First-principles data

ScGeBi3Se7 in #156, +1.8% shear, axes [0001] and [11-20] | r2SCAN+rVV10 | calculated minimum vertical band gap 0.917 eV
CdAlInTe4 in #82 | HSE06@PBE | calculated minimum vertical band gap 2.002 eV
LiInTe2 in #156 | SCAN | calculated minimum vertical band gap 0.271 eV [expt.: LiInTe2 (chalcopyrite, I-42d): band gap = 1.46 eV]
ordered MgS0.5Te0.5 in #186 | PBEsol | calculated minimum vertical band gap 1.448 eV
InGa2Al3Sb6 in #157, -2.4% strain applied along the [0001] axis | PBE | calculated minimum vertical band gap 0.245 eV
BaAl2B2O7 in R32, -3% biaxial strain in the (0001) plane | HSE06@PBE | calculated minimum vertical band gap 6.410 eV [expt.: unstrained BaAl2B2O7 (R32): optical gap = 6.19 eV]
Hg2CdSeTe2 in #44, keeping the Hg2ZnSeTe2 lattice | r2SCAN (remark: doubtful: the gap is so narrow that the bands may be crossed or inverted) | calculated minimum vertical band gap 0.020 eV
InGaAlSb3 in #8 | GW (G0W0@PBE) | calculated minimum vertical band gap 0.937 eV
ilmenite CdSnO3 | PBE0@PBE | calculated minimum vertical band gap 3.467 eV [expt.: band gap = 3.07 eV (ilmenite)]
YOBiS2 in #129 | HSE06 (remark: doubtful: the k-points may have missed a band edge, or a crossing of bands) | calculated minimum vertical band gap 1.222 eV
1T-SnS2, +3% shear, axes [11-20] and [1-100] | GW (G0W0@PBE) | calculated minimum vertical band gap 2.582 eV [expt.: unstrained SnS2 (P-3m1): smallest direct gap = 2.88 eV (optical measurement)]
Ta2O5 in #65, (100)-plane biaxial strain: +2% | HSE06@PBE | calculated minimum vertical band gap 4.458 eV [expt.: unstrained Ta2O5 (Amm2): band gap = 4.0 eV (powder, diffuse reflectance)]
YAlO3 in #221, keeping the LaAlO3 lattice | HSEsol | calculated minimum vertical band gap 4.824 eV
ordered Ge0.25Si0.75O2 in #143 | LAK | calculated minimum vertical band gap 5.268 eV
M'-YTaO4 in #13, initial space group P2/c | GW (G0W0@PBE) | calculated minimum vertical band gap 6.170 eV [expt.: YTaO4 (C2/c): optical gap = 5.0 eV (single crystal, absorption edge from Tauc plots of polarized transmittance)]
ordered Sn0.1Si0.4Ge0.5 in #44, (001)-plane biaxial strain: +2% | LDA | calculated minimum vertical band gap 0.326 eV